Simulation summary

compound & symmetry & case & experiment & theory & remark & result \\
\hline
SiGe & R3m & (11-20) surface, 6.0 Å film, hydrogen-capped & Si0.5Ge0.5 (alloy, amorphous): optical gap = 1.45 eV (film, hydrogenated a-Si,Ge:H, about 50 at.% Ge, glow discharge, Tauc plot) & HSE06@PBE & - & theoretical band gap 2.08 eV \\
rhombohedral graphite (C) & - & two-dimensional crystal, 1 layer & C (graphene, P63/mmc): work function = 4.6 eV (monolayer) & rev-vdW-DF2 & doubtful & work function 4.40 eV \\
CoCuAl2 & P4/mmm & (110) surface, 4.0 Å film & - & DFT (PBEsol) & - & magnetic moment 0.20 μB per atom \\
Sn2SiGeSe2S6 & - & two-dimensional crystal & - & HSE06@PBE & - & electron affinity 5.54 eV \\
TiHfSi2 & Pmn21, no. 31 & (1 0 0) slab, 5.5 Å film & - & DFT (PBEsol) & - & density of states within about 0.2 eV of the Fermi level 0.533 states/eV per atom \\
Bi2Sb2SeTe5 & Cm, no. 8 & neutral point defect Se_Bi (site 2 of 2), 30-atom cell, from the pure elements & - & r2SCAN+D3(BJ) & - & formation energy 1.68 eV \\
SnMg2O4 & Pbam, no. 55 & (1 0 0) slab, 13.0 Å film & - & PBEsol+D3 & doubtful: it includes the strain energy of another functional's geometry & surface energy 2.01 J/m² \\
GeSb2Se2Te2 & R3m, no. 160 & two-dimensional crystal, 1 layer & - & HSE06 hybrid DFT & doubtful: the step to a band edge, which was taken from another method's bands, may not hold here & theoretical smallest direct gap 0.446 eV \\